When Au (Fm-3m) is measured, the bulk modulus is 167 GPa (fcc, ultrasonic). We ran PBE on Au [Fm-3m] and found that its bulk modulus is 141 GPa. When monoclinic ordered ZrI1.5Br1.5 [Pm] is calculated with PBE+D3(BJ), the V/N is 33.8 A^3/atom.